Simulation summary

We ran DFT (PBEsol) on CePtBi [F-43m] and found that its theoretical Eg is 0.00 eV. When Sn2Se3(0001) [R-3c, No. 167] (13.0 Å thick) is calculated with HSEsol, the theoretical Eg is 0.61 eV. When the (100) surface of CsRb4Br5 [I4/mmm] (9.8 Å film) is calculated with optB88-vdW, the theoretical Eg is 3.53 eV. When RuRh2NiAl4(110) [P4mm, No. 99] (8.4 Å thick) is calculated with hybrid DFT (HSE06), the theoretical Eg is 0.00 eV. When La6Ru6Zn2Cd [Immm, No. 71] is calculated with DFT (PBEsol), the theoretical Eg is 0.00 eV. We ran hybrid DFT (HSE06) on PdSeO3 [C2/m, No. 12] and found that its theoretical Eg is 2.50 eV. Experiment gives PdSeO3 (P21/m) an optical gap of 2.71 eV (nanostructure, 2 layers, UV-vis absorption). When V4WRu(110) [P4/mmm, No. 123] (8.4 Å thick) is calculated with hybrid DFT (HSE06), the theoretical Eg is 0.00 eV. We ran hybrid DFT (HSE06) on the (11-20) surface of CaPdCuZn [R3m] (4.3 Å film) and found that its theoretical Eg is 0.00 eV. We ran PBEsol+DMFT on MnCu2In(110) [Fm-3m, No. 225] (4.3 Å thick) and found that its theoretical Eg is 0.00 eV. When Ca2LaIr(110) [Pnma, No. 62] (8.9 Å thick) is calculated with HSE12s, the theoretical Eg is 0.00 eV. We ran HSEsol on CdZrF6(001) [Fm-3m, No. 225] (4.2 Å thick) and found that its theoretical Eg is 6.56 eV. When a film, in (010) orientation, of Hf2S3 (around 11 Å in thickness) is calculated with vdW-DF3-opt2, the theoretical Eg is 0.00 eV. We ran r2SCAN+D4 on Al5NAs4(010) [Cm, No. 8] (7.7 Å thick) and found that its theoretical Eg is 1.62 eV. We ran HSE06+D3 on a two-dimensional crystal of CuTeSeCl [P2_1/c, No. 14] (1L) and found that its theoretical Eg is 2.23 eV. When Pd2Pt3Ni2 [Fmm2] is calculated with DFT (PBEsol), the theoretical Eg is 0.00 eV. We ran DFT-LDA on Co5InAl4 [P4/mmm, No. 123] and found that its theoretical Eg is 0.00 eV. When Zn3TeS2 [Cmc2_1, No. 36] is calculated with DD-r2SCANH, the theoretical Eg is 3.20 eV. When Fe4Pd3Ni(010) [C2/m, No. 12] (4.1 Å thick) is calculated with DFT (r2SCAN), the theoretical Eg is 0.00 eV. When RhCu3Ga3(0001) [P6_3/m, No. 176] (6.2 Å thick) is calculated with HISS, the theoretical Eg is 0.00 eV. We ran hybrid DFT (HSE06) on a film, in (100) orientation, of WRh2Cu (~8 Å slab cut parallel to the {110} planes of the tetragonal parent structure) and found that its theoretical Eg is 0.00 eV. We ran rMGGAC on TaNb2W2Si10 [Fmmm, No. 69] and found that its theoretical Eg is 0.00 eV. We ran r2SCAN+rVV10 on CaIrNiP2(100) [I-4m2, No. 119] (7.9 Å thick) and found that its theoretical Eg is 0.00 eV. When a film, in (110) orientation, of CaLaCuGa (approximately 10 Å thick, with Ba on the outermost Ca sites) is calculated with vdW-DF, the theoretical Eg is 0.00 eV. We ran hybrid DFT (HSE06) on La4Sc(110) [I4/mmm, No. 139] (7.7 Å thick) and found that its theoretical Eg is 0.00 eV. We ran hybrid DFT (HSE06) on MnAg7AuCu2 [Cm, No. 8] and found that its theoretical Eg is 0.00 eV. We ran HSE06+D3(BJ) on a two-dimensional crystal of Zr2TiSnTe8 [P2/m, No. 10] (1L) and found that its theoretical Eg is 0.00 eV. When the (010) surface of CuPdBiSe3 [P212121] (7.9 Å film) is calculated with hybrid DFT (HSE06), the theoretical Eg is 0.93 eV. When BaWFeP2 [I-4m2, No. 119] is calculated with PBEsol+SOC, the theoretical Eg is 0.00 eV. When Ca3YZr2N6(010) [C2/m, No. 12] (5.0 Å thick) is calculated with DFT-LDA, the theoretical Eg is 0.00 eV. When Hf2AsP(11-20) [P6_3/mmc, No. 194] (3.7 Å thick) is calculated with hybrid DFT (HSE06), the theoretical Eg is 0.00 eV. When Nb4VGe3(100) [I4/mcm, No. 140] (10.0 Å thick) is calculated with hybrid DFT (HSE06), the theoretical Eg is 0.00 eV. We ran hybrid DFT (HSE06) on the (100) surface of Ta2NbWRu2 [Cmmm] (4.4 Å film) and found that its theoretical Eg is 0.00 eV.